Calculations on TaNiSi [No. 216] (-1% biaxial strain in the (001) plane) with HSE06 (remark: without LO-TO splitting) yield a highest zone-center phonon of 324 cm⁻¹.

With r²SCAN, we obtain for theta-aluminium oxide (remark: without LO-TO splitting) a highest zone-center phonon of 843 cm⁻¹. Measurements on Al2O3 (corundum, R-3c) find a highest zone-centre phonon of 751 cm⁻¹ (ceramic, Raman backscattering).

Calculations on Rh4As4SO3 [No. 8] with r²SCAN (remark: without LO-TO splitting) yield a highest zone-center phonon of 593 cm⁻¹.

Calculations on Cs2CaZn2Se3S [No. 8] (on the lattice of Cs2SrZn2Se3S) with PBEsol (remark: without LO-TO splitting) yield a highest zone-center phonon of 241 cm⁻¹.

With SevenNet-l3i5 (machine-learned potential), we obtain for ordered Hg0.5Zn0.5S [No. 31] (remark: without LO-TO splitting) a highest zone-center phonon of 295 cm⁻¹.

With LDA, we obtain for Pb2SeBr2 [No. 166] (remark: without LO-TO splitting) a highest zone-center phonon of 146 cm⁻¹.

Calculations on CsRbLi2SnSe4 [No. 3] with PET-OMAD-S+D3(BJ) (machine-learned potential) (remark: without LO-TO splitting) yield a highest zone-center phonon of 404 cm⁻¹.

With PBEsol, we obtain for ordered In0.5Ga0.25Al0.25Sb0.75As0.25 [No. 1] (+2% biaxial strain in the (001) plane, other dimensions held) (remark: without LO-TO splitting) a highest zone-center phonon of 306 cm⁻¹.

Calculations on Ta2V3Ni [No. 166] with PBEsol (remark: without LO-TO splitting) yield a highest zone-center phonon of 369 cm⁻¹.

Calculations on MoPt [No. 123] with HSE06 (remark: without LO-TO splitting) yield a highest zone-center phonon of 192 cm⁻¹.

With r²SCAN, we obtain for K2TlVSe4 [No. 121] (at 1.5 GPa) (remark: without LO-TO splitting) a highest zone-center phonon of 379 cm⁻¹.

With r²SCAN, we obtain for Ni5In [No. 189] (remark: doubtful; without LO-TO splitting) a highest zone-center phonon of 268 cm⁻¹.

Calculations on MgHf2Au3 [No. 123] with SevenNet-l3i5 (machine-learned potential) (remark: without LO-TO splitting) yield a highest zone-center phonon of 228 cm⁻¹.

With PBEsol, we obtain for AuRhS2 [No. 166] (remark: without LO-TO splitting) a highest zone-center phonon of 443 cm⁻¹.

Calculations on TiRuAl2 [No. 216] (at 8 GPa) with HSE06 (remark: without LO-TO splitting) yield a highest zone-center phonon of 412 cm⁻¹.

With PET-OMAD-S+D3(BJ) (machine-learned potential), we obtain for InGa3Al2Sb6 [No. 25] (remark: without LO-TO splitting) a highest zone-center phonon of 333 cm⁻¹.

Calculations on BaCu2Sn [No. 166] with SevenNet-0 (machine-learned potential) (remark: without LO-TO splitting) yield a highest zone-center phonon of 164 cm⁻¹.

With PET-MAD-S 1.6 (machine-learned potential), we obtain for ordered RbCaAs0.5Sb0.5 [No. 99] (remark: without LO-TO splitting) a highest zone-center phonon of 212 cm⁻¹.

With HSE06, we obtain for BaLa2O2 [No. 139] (on the lattice of BaY2O2) (remark: without LO-TO splitting) a highest zone-center phonon of 451 cm⁻¹.

Calculations on CdGeBi2 [I-42d] (on the lattice of CdPbBi2) with PBEsol (remark: without LO-TO splitting) yield a highest zone-center phonon of 153 cm⁻¹.

Calculations on SrYAuS3 [No. 63] with HSE06 (remark: without LO-TO splitting) yield a highest zone-center phonon of 307 cm⁻¹.

Calculations on BiGaSe2Te [No. 11] (at 3 GPa) with r²SCAN+D3(BJ) (remark: without LO-TO splitting) yield a highest zone-center phonon of 238 cm⁻¹.

With PBEsol, we obtain for CdGa2Se2Te2 [No. 5] (remark: without LO-TO splitting) a highest zone-center phonon of 234 cm⁻¹.

Calculations on TaPt2 [Immm] (+3.6% shear strain between [100] and [010]) with PET-MAD-S 1.6 (machine-learned potential) (remark: without LO-TO splitting) yield a highest zone-center phonon of 167 cm⁻¹.

With r²SCAN, we obtain for ordered Cd0.8Hg0.2S0.2Se0.8 [No. 160] (remark: without LO-TO splitting) a highest zone-center phonon of 272 cm⁻¹.

With PBEsol, we obtain for Ga2InAsSb2 [No. 44] (+4.5% uniaxial strain along [001], other dimensions held) (remark: without LO-TO splitting) a highest zone-center phonon of 214 cm⁻¹.

With SevenNet-l3i5 (machine-learned potential), we obtain for CdIn2GeSbAs3 [No. 8] (-1.5% uniaxial strain along [010]) (remark: without LO-TO splitting) a highest zone-center phonon of 220 cm⁻¹.

With r²SCAN, we obtain for cadmium hexafluorozirconate (CdZrF6) [No. 225] (remark: without LO-TO splitting) a highest zone-center phonon of 645 cm⁻¹.

With PBEsol, we obtain for NaIrTe2 [No. 194] (+1.5% biaxial strain in the (0001) plane) (remark: without LO-TO splitting) a highest zone-center phonon of 177 cm⁻¹.

With MACE-MPA-0 (machine-learned potential), we obtain for VTa5Pt2 [No. 115] (remark: without LO-TO splitting) a highest zone-center phonon of 178 cm⁻¹.

Calculations on ordered Sn0.5Si0.5O2 [No. 65] with r²SCAN (remark: without LO-TO splitting) yield a highest zone-center phonon of 858 cm⁻¹.

With LDA, we obtain for TiCd2 [P6/mmm] (remark: without LO-TO splitting) a highest zone-center phonon of 196 cm⁻¹.